Compound; Space group; Case; Functional; Remark; Result; experimental value
orthorhombic Sr4CoN3; Cmmm; -; r2SCAN; -; "max. atomic moment 2.06 Bohr magnetons; magnetic polarization J 0.00 T; min(E_non-FM) − E_FM -67 meV per magnetic atom"; -
hexagonal LaCu5Si; P-62m; -; r2SCAN; -; cell volume per atom 15.9 Å³ per atom; -
monoclinic Y4CoSi2; C2/m; -; r2SCAN; -; net magnetization 0.00 μB/atom; -
Ba2Mn2Be2As2Te3; I-4m2; -; HSE06; -; "theoretical min. direct gap 1.25 eV; theoretical band gap with SOC 1.11 eV"; -
orthorhombic HfSi6; Immm; -; r2SCAN; -; formation energy from the elements 0.08 eV/atom; -
orthorhombic iron oxychloride; Pca21; -; r2SCAN+U+rVV10; -; "max. atomic moment 3.73 Bohr magnetons; magnetic polarization J 0.00 T; min(E_non-FM) − E_FM -198.1 meV per magnetic atom"; -
rhombohedral Nb8Fe15Ru; R-3m; double counting: fixed, bands: pbesol, kelvin: 600; PBEsol+DMFT at 600 K with a fixed double counting; -; magnetic-ion share of the DMFT DOS at the gap edge where that share is smaller (0 if gapless or if a wide band sets the gap) 0.00 %; -
orthorhombic Ba3Zn2O5; Pbca; -; r2SCAN; -; net magnetization 0.00 μB/atom; -
orthorhombic CuIr2O5; Pmma; -; r2SCAN; -; formation energy from the elements -0.85 eV/atom; -
PdGeAs2; Cc; -; r2SCAN+rVV10; -; "mass density 7.14 g/cc; energy relative to competing phases 35 meV per atom; atomization energy per atom 3.89 eV/atom; total DOS at the Fermi energy 0.19 per eV per atom"; -
B2O2S; I41/amd; -; r2SCAN+rVV10; -; theoretical min. direct gap 3.93 eV; -
TiAuP; Pm; no spin; r2SCAN+rVV10; -; cell volume per atom 16.4 Å³ per atom; -
orthorhombic CaMnAl2O6; Cmcm; -; r2SCAN+U; -; cell volume per atom 11.4 Å³ per atom; -
tetragonal BaCuRuO5; P42/mmc; -; r2SCAN; -; stabilization energy of the best altermagnetic state over the best non-altermagnetic state -20.5 meV per magnetic atom; -
Th2Se3; Pnma; -; r2SCAN; -; cell volume per atom 26.5 Å³ per atom; -
hexagonal beryllium carbide; P63mc; -; r2SCANh; -; formation energy from the elements -0.15 eV/atom; Be2C (Fm-3m): formation enthalpy = -117 kJ/mol, or -0.404 eV per atom (at 298 K, by solution calorimetry)
ScAlSiO5; P21/c; -; r2SCAN+rVV10; -; formation energy from the elements -3.42 eV/atom; -
tetragonal CoZn; P4/mmm; -; r2SCAN; the magnetic order is undecided; "max. atomic moment 1.49 Bohr magnetons; magnetic polarization J 0.67 T; magnitude of the spin polarization at the Fermi level 1 %"; -
orthorhombic Nb4Mn2Be5Si; Amm2; -; r2SCAN; -; bulk modulus B 155 GPa; -
Sc2RhO5; P2/c; -; r2SCAN; -; formation energy from the elements -2.63 eV/atom; -
α-boron oxide; P3121; -; derived from diffusion Monte Carlo on cohesion (with LDA's fixed nodes) and from the RPA on formation and cohesion (on r2SCAN's orbitals); -; amount by which the random phase approximation underestimates the cohesive energy 0.44 eV/atom; -
scheelite-type hafnium germanate; -; -; r2SCAN; -; formation energy from the elements -2.83 eV/atom; -
ZnIn2SnO6; Ibca; -; r2SCAN+rVV10; -; "mass density 6.90 g/cc; energy relative to competing phases 27 meV per atom; atomization energy per atom 4.60 eV/atom"; -
alpha-vanadium pentoxide; Pmmn; -; HSE06; -; theoretical min. direct gap 3.63 eV; smallest direct gap = 2.3 eV (powder, diffuse reflectance)
trigonal B5C36N5; P3m1; -; r2SCAN; -; cell volume per atom 9.2 Å³ per atom; -
tetragonal Mn4Ni3Cu8Au; P4mm; -; r2SCAN; -; "max. atomic moment 3.70 Bohr magnetons; magnetic polarization J 0.00 T; magnitude of the spin polarization at the Fermi level 0.00 %; min(E_non-FM) − E_FM -70 meV per magnetic atom"; -
monoclinic KNbAs2; C2/c; -; r2SCAN; -; cell volume per atom 33.0 Å³ per atom; -
Ca3Zn2O5; Pmn21; -; r2SCAN; -; "mass density 4.22 g/cc; atomization energy per atom 4.90 eV/atom"; -
hexagonal Mo3GaC2; P63/mmc; -; r2SCAN; -; cell volume per atom 12.1 Å³ per atom; -
orthorhombic BiRhO3; Cmcm; -; SCAN; -; net magnetization 0.00 μB/atom; -
monoclinic Be23Si3P14; Pm; -; r2SCAN; -; formation energy from the elements -0.21 eV/atom; -
Rb6S5F2; P1; -; r2SCAN+rVV10; -; formation energy from the elements -1.59 eV/atom; -